In the lab, unstrained InSe (γ (3R), R3m) shows a highest zone-centre phonon of 225 cm⁻¹ (single crystal, A1 nonpolar mode, Raman scattering).
Q: What does HSE06+D3 give for monoclinic InSe [C2/m] (-4.5% [001] uniaxial strain) (remark: without LO-TO splitting)?
A: The highest phonon wavenumber at q = 0 (without LO–TO splitting) is 226 cm⁻¹.

Task: estimate the BLYP result for tetragonal MoZn2Ga [P4/mmm].
Answer: E_f -0.05 eV per atom

Task: estimate the r2SCAN meta-GGA result for monoclinic In3AsS3 [Cm] (+3% [001] uniaxial strain) (remark: without LO-TO splitting).
Answer: highest phonon wavenumber at q = 0 (without LO–TO splitting) 342 cm⁻¹

Task: estimate the r²SCAN+rVV10+SOC result for orthorhombic Pb3CdTe3S [Pmmm].
Answer: cell volume per atom 30.5 Å3/atom

Task: estimate the GGA-PBEsol result for trigonal BaTaNbF6 [P312].
Answer: S-wave velocity of the polycrystalline material 2.482 km s⁻¹ and θD^el 337.1 K

Q: What does HSE06 hybrid DFT give for monoclinic Tl2Pb2S3 [C2/m] (biaxially strained by -2% in the (001) plane)?
A: The calculated band gap is 0.59 eV.

Task: estimate the r2SCAN meta-GGA result for Ba2WO5 [Pnma] (+2.4% uniaxial strain along [100]).
Answer: longest W bond length in the first coordination shell 2.104 angstrom and mean lateral strain ε_lat -0.539 %

Task: estimate the HSE06 hybrid DFT result for triclinic Ti3CO8 [P1] (remark: without LO-TO splitting).
Answer: highest phonon wavenumber at q = 0 (without LO–TO splitting) 1150 cm⁻¹

Q: What does r2SCAN meta-GGA give for rhombohedral CsRbK2ZnSb2 [R3m]?
A: The cell volume per atom is 47.3 Å3/atom.

Experimentally, BaTiS3 (P63/mmc) has a volume of 22.92 Å³/atom (diffraction).
Task: estimate the PET-OMAD-S (machine-learned potential) result for monoclinic BaTiS3 [C2/m].
Answer: cell volume per atom 22.0 Å3/atom

Task: estimate the HSE06 hybrid DFT result for tetragonal Pt3Pd [I4/mmm].
Answer: lowest optical phonon frequency at Γ (imaginary shown as negative) 66.30 cm⁻¹

Q: What does HSE06 hybrid DFT give for monoclinic AlInS3 [Cc]?
A: The volumetric mass density is 2.883 g cm⁻³, the mean nearest-neighbour distance is 2.276 angstrom, the unit cell dimension a is 10.03 angstrom, the b is 9.841 angstrom, the c-axis lattice parameter is 7.161 angstrom and the interaxial angle β in the conventional cell is 129.2 degrees.

Task: estimate the GGA-PBEsol result for orthorhombic AlB2N3 [Imm2].
Answer: calculated band gap 2.88 eV

Task: estimate the r2SCAN meta-GGA result for Na2CuAg3Cl6 [C2].
Answer: cell volume per atom 25.7 Å3/atom

Task: estimate the r²SCAN+D3(BJ) result for trigonal WSeS [P-3m1] ((4,4) superlattice).
Answer: Tr(κL)/3 at 300 K 71.28 W/m·K, lattice contribution to the thermal conductivity normal to the c axis at 300 K 106.2 W/m·K and average κL at 300 K (isotopically pure) 89.19 W/m·K

Q: What does r2SCAN meta-GGA give for tetragonal SnC [P42/mnm] (+0.5% [001] uniaxial strain)?
A: The unit cell dimension a is 6.141 angstrom, the c-axis lattice parameter is 3.584 angstrom, the volumetric mass density is 6.425 g cm⁻³, the mean nearest-neighbour distance is 2.161 angstrom, the smallest first-neighbour distance of carbon is 2.161 angstrom and the longest C bond length in the first coordination shell is 2.216 angstrom.